Mo1 S2 Se2 W1 (Cm), ε_biax = -1% in the (100) plane by LDA -> volume 18.2 A^3/atom
In1 N3 Sc1 Y1 (I4mm), ε_biax = +1% in the (100) plane by PET-OMAD-S (machine-learned potential) -> lowest Γ-point phonon frequency excluding acoustic modes (imaginary reported as negative) 107.8 cm^-1
Cd2 Mg1 Te4 Zn1 (Pm), at 4.5 GPa by PBE0@PBE -> theoretical direct band gap 2.769 eV
Na2 Pt1 (P63/mmc), ε_biax = +1.5% in the (10-10) plane by LDA -> lowest Γ-point phonon frequency excluding acoustic modes (imaginary reported as negative) -40.01 cm^-1
Cu7 In3 (C2) by PW91 -> DOS within ~0.2 eV of E_F 0.264 states/eV per atom
Co1 Ni3 (R-3m), under uniaxial strain of -0.5% in the [0001] direction by PBEsol -> net spin moment 0.88 μB/atom; vs experimental value: unstrained Co0.25Ni0.75 (alloy, fcc, Fm-3m): saturation moment per atom = 0.876 μB (298 K)
Cd3ZnSe4 (P-43m) by LDA (remark: without LO-TO splitting) -> highest phonon wavenumber at q = 0 (without LO–TO splitting) 207 cm^-1
ordered ZnS0.5Se0.5 (P-4m2), ε_biax = -0.75% in the (110) plane by PET-OMat-S (machine-learned potential) -> volume 21.7 A^3/atom
Na2MnCoAs2 (P-4m2) by PET-OMat-S (machine-learned potential) -> B_0 41 GPa
Co2 Ni1 O6 Y1 (Cmcm) by r2SCAN -> maximum site-projected spin moment 2.600 Bohr magnetons
21R-SiC (R3m) by PET-OMat-S (machine-learned potential) -> volume 10.5 A^3/atom; vs experimental value: SiC (P3m1): volume = 10.33 Å³/atom (diffraction)
Ti3ZrSi4 (Pmmm), +0.8% biaxial strain in the (010) plane by PBEsol -> a-axis length 3.716 Å, b lattice parameter 4.207 Å, c-axis length 7.702 Å, mass per unit volume 4.788 g/cc, mean nearest-neighbour distance 2.653 Å, min. Si–1NN distance 2.622 Å
Ba1 Li2 (P6/mmm) by PET-OMat-S (machine-learned potential) -> G_Hill 4.28 GPa, Hill-averaged Young's modulus 11.14 GPa, elastic stiffness coefficient c11 17.99 GPa, elastic stiffness coefficient c12 7.27 GPa, elastic stiffness coefficient c13 8.91 GPa, elastic stiffness coefficient c33 8.33 GPa
γ-Si3N4 (Fd-3m) by HSE06@PBE -> theoretical bandgap 4.67 eV; vs experimental value: band gap = 5.05 eV (γ, spinel, direct)
As1 Ga1 In1 Sb1 (R3m) by PBE -> theoretical bandgap 0.00 eV
Ni3PtSi4 (Pm), +2.4% uniaxial strain along [001] by PBEsol -> DOS within ~0.2 eV of E_F 0.315 states/eV per atom, strain-induced change in total energy 3.433 meV/atom, uniaxial stress (+ tensile, − compressive) 3.458 GPa
O6 Sn1 Sr2 Ti1 (I4/m) by PBEsol -> CBM effective mass 0.62 m₀
W2Mo2S3Se5 (Cm), +1% biaxial strain in the (100) plane by r2SCAN+D3(BJ) -> CBM effective mass 0.56 m₀
TaCrC2 (R-3m) by PET-OMat-S (machine-learned potential) -> elastic stiffness coefficient c44 168.7 GPa, ν (Hill average) 0.229, polycrystalline longitudinal sound velocity 6.394 km/s, S-wave velocity of the polycrystalline material 3.789 km/s, Debye temperature derived from elastic moduli 578.3 K
Ru (Fm-3m) by PBE -> B_0 308 GPa; vs experimental value: Ru (P63/mmc): bulk modulus = 314 GPa (single crystal, 295 K)
TaWN2 (Pmm2), +1% biaxial strain in the (010) plane by PET-OMat-S (machine-learned potential) -> lowest Γ-point phonon frequency excluding acoustic modes (imaginary reported as negative) 141.0 cm^-1
Al1 Ga2 N2 Sb1 (P3m1) by MS2 -> theoretical bandgap 0.00 eV
rock-salt PbTe (Fm-3m) by r2SCAN -> E_form -0.52 eV/atom; vs experimental value: formation enthalpy = -73.2 kJ/mol (B1, 298 K)
Au1 Li3 O3 (P42/mnm) by LDA+U -> volume 10.2 A^3/atom; vs experimental value: volume = 10.60 Å³/atom (diffraction)